* PtHgPb4 [I422]: DFT-PBE electronic DOS in a window of about ±0.2 eV centered on the Fermi energy 0.411 states/eV per atom
* orthorhombic SrPbTi2O6 [Pmm2, no. 25]: SevenNet-l3i5 (machine-learned potential) VRH shear modulus G 36.31 GPa, aggregate Young's modulus Y (VRH) 88.58 GPa, Voigt-Reuss-Hill Poisson ratio ν_VRH 0.220, polycrystalline longitudinal elastic wave velocity v_l 4.182 km/s, aggregate shear-wave velocity V_S 2.506 km/s, Θ_D (elastic) 342.7 K
* orthorhombic BaPbSn2O6 [Amm2, no. 38], under biaxial strain of +1% in the (001) plane: GW (G0W0 from PBE) calculated minimum direct band gap 2.877 eV
* trigonal TiNbS3Te [P3m1, no. 156], at the lattice parameters of TiReS3Te: PBE+D3(BJ) average nearest-neighbor distance ⟨d_NN⟩ 2.490 Å, ⟨d_NN⟩ (Nb site, 6-fold coordination) 2.471 Å
* tetragonal Al2PAs [P-4m2, no. 115], +1.5% [100]/[001] shear strain: PBE0 calculated VBM–CBM gap 2.71 eV
* L12 AuAg3 [Pm-3m]: DFT-PBEsol density 12.95 g/cm³, average nearest-neighbor distance ⟨d_NN⟩ 2.868 Å, unit-cell parameter a 4.057 Å, minimum pair distance r_min around Au sites 2.868 Å
* orthorhombic FeNiB2 [Amm2, no. 38], under biaxial strain of -2.4% in the (001) plane: DFT-PBE unit-cell parameter a 2.923 Å, b-axis lattice constant 2.844 Å, unit cell dimension c 7.496 Å, density 7.257 g/cm³, average nearest-neighbor distance ⟨d_NN⟩ 1.958 Å, shortest Fe–X distance (X in the first shell) 2.107 Å
* orthorhombic Sr2ScCrO5 [Ima2, no. 46]: PBE+U unit-cell parameter a 15.85 Å, b-axis lattice constant 5.896 Å, unit cell dimension c 5.747 Å
* CaCl2-type CaBr2 [Pnnm]: vdW-DF-cx reciprocal of the direction-averaged inverse hole effective mass 0.934 m0
* orthorhombic TiNbO4 [Cmmm, no. 65]: DFT-r2SCAN electronic DOS in a window of about ±0.2 eV centered on the Fermi energy 0.573 states/eV per atom, ΔE relative to I41/a -105.9 meV atom⁻¹
* zinc-blende ZnS [F-43m, no. 216], under biaxial strain of +3% in the (001) plane: r2SCAN+D3(BJ) average volume per atom 19.5 Å³ per atom; vs expt.: unstrained ZnS (F-43m): volume = 19.09 Å³/atom (diffraction)
* HfZrSe10, sheet, +0.5% biaxial strain in its plane: vdW-DF-cx calculated VBM–CBM gap 0.00 eV